{"formula": "Sc3S4", "sg": "I4/mmm", "case": "-0.8% biaxial strain in the (100) plane", "xc": "r2SCAN+D3(BJ)", "volume per atom [Å³ per atom]": 19.1}
{"formula": "Mg3Cd2HgTe6", "sg": "P3m1, trigonal", "xc": "DFT-PBEsol", "volume per atom [Å³ per atom]": 33.9}
{"formula": "rock-salt SrO", "sg": "Fm-3m", "observed": "volume = 17.19 Å³/atom (298 K, diffraction)", "xc": "DFT-PBEsol", "volume per atom [Å³ per atom]": 16.8}
{"formula": "CsBrF6 (cesium hexafluorobromate(V))", "sg": "R-3m, rhombohedral", "case": "(11-20) biaxial strain, ε = +0.75%", "observed": "unstrained CsBrF6 (R-3): volume = 17.48 Å³/atom (diffraction)", "xc": "r2SCAN+D4", "volume per atom [Å³ per atom]": 18.6}
{"formula": "BeZn4S3Te2", "sg": "R3m, rhombohedral", "xc": "r2SCAN+D3(BJ)", "volume per atom [Å³ per atom]": 21.7}
{"formula": "ScCu4Au", "sg": "F-43m", "xc": "SevenNet-0 (machine-learned potential)", "volume per atom [Å³ per atom]": 14.2}
{"formula": "CdHg2Zn2Te5", "sg": "R3m, rhombohedral", "xc": "DFT-PBEsol", "volume per atom [Å³ per atom]": 31.7}
{"formula": "Zr2SSe2Te", "sg": "Pm, monoclinic", "xc": "rVV10", "volume per atom [Å³ per atom]": 27.1}
{"formula": "ZnVF6", "sg": "P312, trigonal", "xc": "MACE-MPA-0 (machine-learned potential)", "volume per atom [Å³ per atom]": 12.8}
{"formula": "Sr2PtO4", "sg": "Cmmm, orthorhombic", "xc": "DFT-HSE06", "volume per atom [Å³ per atom]": 16.7}
{"formula": "In6As5N", "sg": "P31m", "case": "+1% biaxial strain in the (10-10) plane", "xc": "DFT-PBEsol", "volume per atom [Å³ per atom]": 25.8}
{"formula": "MgGa2O4 (magnesium gallium oxide)", "sg": "Cmcm, orthorhombic", "xc": "r2SCAN+rVV10", "volume per atom [Å³ per atom]": 9.3}
{"formula": "CdTl4Sb4Te", "sg": "R3m, rhombohedral", "xc": "optB88-vdW", "volume per atom [Å³ per atom]": 39.4}
{"formula": "CdZn2Te3", "sg": "P31m", "xc": "DFT-r2SCAN", "volume per atom [Å³ per atom]": 30.7}
{"formula": "rock-salt scandium monosulphide", "sg": "Fm-3m, cubic", "observed": "volume = 17.23 Å³/atom (diffraction)", "xc": "DFT (LDA)", "volume per atom [Å³ per atom]": 16.5}
{"formula": "Mg2ZrO4", "sg": "Imma, orthorhombic", "xc": "DFT-r2SCAN", "volume per atom [Å³ per atom]": 11.8}